Calculations on Hf2FeCo6 (space group No. 12) (+3% biaxial strain in the (010) plane, other dimensions held) with PBEsol yield a density of states within about 0.2 eV of the Fermi energy of 1.407 states/eV per atom, a DOS spin polarization near EF of -53.73 %, a highest spin magnetic moment among all atomic sites of 2.080 μB and a ⟨σ∥⟩ (tension positive) of 11.90 GPa. With PBEsol, we obtain for CuFeS2 (copper iron disulfide) (space group No. 82) a density of states within about 0.2 eV of the Fermi energy of 0.328 states/eV per atom and a highest spin magnetic moment among all atomic sites of 2.769 μB. In experiments on CuFeS2 (chalcopyrite, tetragonal, I-42d), the ordered moment is 3.85 μB (for Fe, powder neutron diffraction). Calculations on Hf3NbCN2 (space group No. 44) with optB88-vdW yield a density of states within about 0.2 eV of the Fermi energy of 0.450 states/eV per atom. With PBEsol, we obtain for Co5Pb (space group No. 65) a density of states within about 0.2 eV of the Fermi energy of 1.194 states/eV per atom, a DOS spin polarization near EF of -59.16 %, a highest spin magnetic moment among all atomic sites of 1.491 μB, a magnetocrystalline anisotropy per atom (positive favours an easy axis over an easy plane) of -0.025 meV atom⁻¹, a magneto-crystalline anisotropy energy (MAE) per volume (positive values favour an easy axis) of -0.323 MJ/m³ and a μ_orb of the most magnetic element of 0.059 μB. With PBEsol, we obtain for Ni2B3 (space group No. 194) a density of states within about 0.2 eV of the Fermi energy of 0.399 states/eV per atom, a Voigt–Reuss–Hill shear modulus of 96.46 GPa, a Young's modulus (Voigt–Reuss–Hill average) of 256.4 GPa, an elastic tensor component C11 of 304.4 GPa, an elastic tensor component C12 of 205.2 GPa and an elastic tensor component C13 of 198.6 GPa. Calculations on Mn3Sn (space group No. 194) with PBEsol yield a density of states within about 0.2 eV of the Fermi energy of 1.038 states/eV per atom, a DOS spin polarization near EF of 21.53 %, a highest spin magnetic moment among all atomic sites of 1.657 μB, a magnetocrystalline anisotropy per atom (positive favours an easy axis over an easy plane) of -0.079 meV atom⁻¹, a magneto-crystalline anisotropy energy (MAE) per volume (positive values favour an easy axis) of -0.951 MJ/m³ and a μ_orb of the most magnetic element of 0.020 μB. Experiment gives it an ordered moment of 3 μB (for Mn, by neutron diffraction). With r2SCAN, we obtain for MnGe (space group P6/mmm) a density of states within about 0.2 eV of the Fermi energy of 0.312 states/eV per atom, a DOS spin polarization near EF of -28.06 %, a Voigt–Reuss–Hill shear modulus of 85.43 GPa, a Young's modulus (Voigt–Reuss–Hill average) of 209.3 GPa, an elastic tensor component C11 of 275.5 GPa and an elastic tensor component C12 of 85.50 GPa. With PBEsol, we obtain for Ni2SSe2 (space group No. 166) a density of states within about 0.2 eV of the Fermi energy of 0.623 states/eV per atom. Calculations on MnFeCo3Ni3 (space group No. 99) (+3.6% biaxial strain in the (001) plane) with LDA yield a density of states within about 0.2 eV of the Fermi energy of 1.344 states/eV per atom, a DOS spin polarization near EF of 6.70 % and a highest spin magnetic moment among all atomic sites of 2.562 μB. Calculations on Fe5Al3 (space group No. 65) (+1.5% uniaxial strain along [001], other dimensions held) with BEEF-vdW yield a density of states within about 0.2 eV of the Fermi energy of 1.171 states/eV per atom, a DOS spin polarization near EF of -58.65 % and a highest spin magnetic moment among all atomic sites of 2.467 μB. Calculations on Nb3Ru2Mo3 (space group No. 71) with HSE06 yield a density of states within about 0.2 eV of the Fermi energy of 0.779 states/eV per atom. Calculations on L12 TiPt3 (-1% uniaxial strain along [110]) with r2SCAN (remark: doubtful) yield a density of states within about 0.2 eV of the Fermi energy of 0.383 states/eV per atom and an avg. Fermi velocity vF of 2.685 10⁵ m/s. With WC, we obtain for Ti2NbSb (space group No. 40) a density of states within about 0.2 eV of the Fermi energy of 1.443 states/eV per atom. With r2SCAN, we obtain for W3Pt (space group No. 223) (on the lattice of Nb3Pt) a density of states within about 0.2 eV of the Fermi energy of 0.985 states/eV per atom, a Voigt–Reuss–Hill shear modulus of 72.08 GPa, a Young's modulus (Voigt–Reuss–Hill average) of 193.7 GPa, an elastic tensor component C11 of 420.7 GPa, an elastic tensor component C12 of 98.68 GPa and an elastic tensor component C44 of 39.22 GPa. With PBEsol, we obtain for Ti4MoSi3 (space group No. 65) (at 2 GPa) a density of states within about 0.2 eV of the Fermi energy of 0.882 states/eV per atom. With HSE12s, we obtain for In2AgSb (space group No. 38) (remark: doubtful) a density of states within about 0.2 eV of the Fermi energy of 0.216 states/eV per atom. With SCAN, we obtain for AuAsSe (space group No. 11) a density of states within about 0.2 eV of the Fermi energy of 0.418 states/eV per atom. With LDA, we obtain for MgCo2BiO6 (space group No. 146) a density of states within about 0.2 eV of the Fermi energy of 0.417 states/eV per atom. With PBEsol, we obtain for Ni2Ru (space group No. 10) (on the lattice of Ni2Cu) a density of states within about 0.2 eV of the Fermi energy of 1.471 states/eV per atom. With PBEsol, we obtain for Zr4HfC4 (space group No. 87) a density of states within about 0.2 eV of the Fermi energy of 0.264 states/eV per atom. With PBEsol+SOC, we obtain for Y2Co5P2 (space group No. 123) a density of states within about 0.2 eV of the Fermi energy of 0.645 states/eV per atom, a highest spin magnetic moment among all atomic sites of 0.434 μB and a largest single-atom μ_orb (magnitude) of 0.034 μB. With PBEsol, we obtain for MnGa2Al6 (space group No. 189) (-1% uniaxial strain along [0001]) a density of states within about 0.2 eV of the Fermi energy of 0.319 states/eV per atom, a strain-induced change in total energy of 0.579 meV atom⁻¹ and a uniaxial stress σ (positive in tension) of -1.112 GPa. Calculations on MoCr7 (space group I4/mmm) (at 6 GPa) with PBEsol yield a density of states within about 0.2 eV of the Fermi energy of 0.713 states/eV per atom, a Voigt–Reuss–Hill shear modulus of 134.0 GPa, a Young's modulus (Voigt–Reuss–Hill average) of 350.4 GPa, an elastic tensor component C11 of 465.9 GPa, an elastic tensor component C12 of 256.8 GPa and an elastic tensor component C13 of 183.1 GPa. With HSE06, we obtain for RuRhCo2Al4 (space group No. 139) (-1.5% biaxial strain in the (001) plane) a density of states within about 0.2 eV of the Fermi energy of 0.156 states/eV per atom, a strain-induced change in total energy of 7.849 meV atom⁻¹ and a ⟨σ∥⟩ (tension positive) of -7.098 GPa.